| crystal | symmetry | experiment | functional | result |
|---|---|---|---|---|
| trigonal Cl2GeSi4 | P-3m1 | - | r²SCAN+D4 | volume 23 Å³/atom |
| wurtzite-stannite CdCu2GeS4 | - | band gap = 2.05 eV (orthorhombic wurtzite-like, quoted from earlier experiment) | HSE06 with spin-orbit coupling | calculated band gap 1.7 eV |